Simulation summary

r2SCAN meta-GGA gives NiIr2 (space group Cmcm) a largest spin moment within a sphere of 0.33 μB.
r2SCAN meta-GGA gives Na4CrIr3S8 (space group No. 166) a largest spin moment within a sphere of 2.80 μB.
r2SCAN+rVV10 gives C10H8CoN2O6V2 (space group No. 2) a largest spin moment within a sphere of 2.45 μB.
r2SCAN+U predicts that CdMoO2(PO4) (space group No. 14) has a largest spin moment within a sphere of 0.45 μB, a mean spin splitting in the top 1 eV of filled states of 0.009 eV, a mean spin splitting in the bottom 1 eV of empty states of 0.008 eV and a best other order less best altermagnet of 0.3 meV per magnetic atom.
r2SCAN+U predicts that SrFe2O4 (space group No. 11) has a largest spin moment within a sphere of 3.96 μB.
r2SCAN meta-GGA gives Gd2Pd2Pb (space group No. 127) a largest spin moment within a sphere of 7.07 μB and a best other order less best altermagnet of -9.0 meV per magnetic atom.
r2SCAN meta-GGA gives Mn2CoAu (space group No. 123) a largest spin moment within a sphere of 3.79 μB.
r2SCAN+U predicts that BaV4F12 (space group No. 139) has a largest spin moment within a sphere of 1.91 μB, a mean spin splitting in the top 1 eV of filled states of 0.013 eV, a mean spin splitting in the bottom 1 eV of empty states of 0.001 eV and a best other order less best altermagnet of 2.6 meV per magnetic atom.
r2SCAN meta-GGA gives V3GeCN (space group No. 164) a largest spin moment within a sphere of 1.23 μB.
r2SCAN meta-GGA predicts that Sc2ZrFe (space group No. 44) has a largest spin moment within a sphere of 1.53 μB.
r2SCAN meta-GGA gives EuPtIn (space group No. 62) a largest spin moment within a sphere of 6.76 μB and a best other order less best altermagnet of -9.2 meV per magnetic atom.
r2SCAN meta-GGA gives HfMn2B2 (space group No. 139) a largest spin moment within a sphere of 2.33 μB.
r2SCAN+rVV10 gives silver(II) fluoride (space group No. 64) a largest spin moment within a sphere of 0.49 μB, a mean spin splitting in the top 1 eV of filled states of 0.042 eV, a mean spin splitting in the bottom 1 eV of empty states of 0.028 eV and a best other order less best altermagnet of 0.6 meV per magnetic atom. In experiments on AgF2 (orthorhombic, Pbca), the ordered moment is 0.66 μB (for Ag, 4.2 K).
r2SCAN meta-GGA predicts that rutile-type ruthenium dioxide has a largest spin moment within a sphere of 0.75 μB, a mean spin splitting in the top 1 eV of filled states of 0.141 eV, a mean spin splitting in the bottom 1 eV of empty states of 0.13 eV and a best other order less best altermagnet of 22 meV per magnetic atom.
r2SCAN meta-GGA gives Mn22GaC6 (space group P-1) a largest spin moment within a sphere of 3.55 μB.
r2SCAN meta-GGA gives Ca2MnRh4Ge3 (space group P-4m2) a largest spin moment within a sphere of 3.77 μB.
r2SCAN meta-GGA predicts that Zr3Co2Zn (space group No. 123) has a largest spin moment within a sphere of 1.56 μB.
r2SCAN meta-GGA predicts that ScMn12 (space group No. 119) has a largest spin moment within a sphere of 3.76 μB and a best other order less best altermagnet of -11 meV per magnetic atom.
r2SCAN meta-GGA gives Li2AuVO2 (space group P-3m1) a largest spin moment within a sphere of 1.50 μB.
r2SCAN meta-GGA gives Cu2O2F (space group C2/c) a largest spin moment within a sphere of 0.24 μB and a best other order less best altermagnet of -3.7 meV per magnetic atom.
r2SCAN+U gives cubic double perovskite Sr2MnWO6 (space group No. 225) a largest spin moment within a sphere of 4.15 μB. Experiment gives Sr2MnWO6 (P21/c) an ordered moment of 4.54 μB (for Mn, 2.4 K, neutron powder diffraction).
r2SCAN meta-GGA predicts that GdPdAl (space group No. 62) has a largest spin moment within a sphere of 7.11 μB and a best other order less best altermagnet of -11 meV per magnetic atom.
r2SCAN+U gives pyrochlore Hg2Ni2OF6 a largest spin moment within a sphere of 1.74 μB, a mean spin splitting in the top 1 eV of filled states of 0.041 eV, a mean spin splitting in the bottom 1 eV of empty states of 0.003 eV and a best other order less best altermagnet of 0.3 meV per magnetic atom.
r2SCAN+U predicts that SrFeF5 (space group No. 71) has a largest spin moment within a sphere of 4.05 μB.